[r2SCAN0] CaSi2B2O8 in Pnma (remark: of the electrons alone, at long wavelengths): n = 1.60, n_max − n_min = 0.00507; vs measured: refractive index 1.633 (danburite, at 589 nm), size of the birefringence 0.006 (danburite, single crystal, at 589 nm)
[rVV10] rutile ruthenium dioxide: magnetization M = 0.0 μB per atom
[GGA-PBEsol] scheelite-type lithium gadolinium fluoride (remark: in its own antiferromagnetic order): magnetization M = 0.0 μB per atom
[revPBE+D3] cobalt triantimonide in Im-3, No. 204: G_iso = 64.3 GPa, isotropic Young's modulus = 158 GPa, Poisson's ratio of a randomly oriented polycrystal = 0.231, elastic modulus C11 = 210 GPa, elastic modulus C12 = 41.8 GPa, elastic modulus C13 = 41.8 GPa; vs measured: shear modulus 61 GPa (skutterudite, 298 K, 99% dense), Young's modulus 148 GPa (skutterudite, 298 K, 99% dense), Poisson's ratio 0.22